## magnesium indium selenide [#11]
HSE06 results
computed direct gap Eg^dir: 1.91 eV

## TiMoRu2As2 [R3m]
HSE06 results
computed direct gap Eg^dir: 0.89 eV

## GaGeSiP [R3m]
HSE06 results
computed direct gap Eg^dir: 1.67 eV
crystal density: 4.01 g cm⁻³
energy above the convex hull of competing phases: 23 meV/atom

## B2 O6 Te1 [#14]
HSE06 results
computed direct gap Eg^dir: 5.52 eV

## ordered Cd₀.₅Zn₀.₅GeO₃ [#147]
HSE06 results
computed direct gap Eg^dir: 3.71 eV
crystal density: 6.51 g cm⁻³

## HgScI5 [I-4]
HSE06 results
computed direct gap Eg^dir: 2.46 eV

## Na5Al3F14 [P4/mnc]
HSE06 results
computed direct gap Eg^dir: 9.21 eV

## Mn2 N2 Sr1 [#139]
HSE06 results
computed direct gap Eg^dir: 1.61 eV

## Ag1 O2 Sc1 [#194]
HSE06 results
computed direct gap Eg^dir: 4.22 eV

## triclinic bismuth orthotantalate
HSE06 results
computed direct gap Eg^dir: 4.27 eV
computed SOC-corrected band gap: 3.86 eV
crystal density: 9.19 g cm⁻³
energy above the convex hull of competing phases: 12 meV/atom
experiment: band gap = 3.06 eV (powder, UV-vis diffuse reflectance), band gap = 2.77 eV (powder, UV-visible diffuse reflectance); BiTaO4 (phase not stated): density = 9.149 g/cm³ (from XRD lattice parameters)

## As4 Be1 Mg1 [#22]
HSE06 results
computed direct gap Eg^dir: 1.79 eV
crystal density: 4.48 g cm⁻³
energy above the convex hull of competing phases: 118 meV/atom

## Cs1 O12 Te4 Tl7 [#7]
r2SCAN+rVV10 results
computed direct gap Eg^dir: 2.26 eV

## AuOBr [P21/c]
r2SCAN+rVV10 results
computed direct gap Eg^dir: 0.35 eV

## Li2VO2N [Cmcm]
HSE06 results
computed direct gap Eg^dir: 3.73 eV

## BeTiO3 [Amm2]
HSE06 results
computed direct gap Eg^dir: 4.29 eV

## Tl4SrSe3 [I4/mcm]
HSE06 results
computed direct gap Eg^dir: 0.83 eV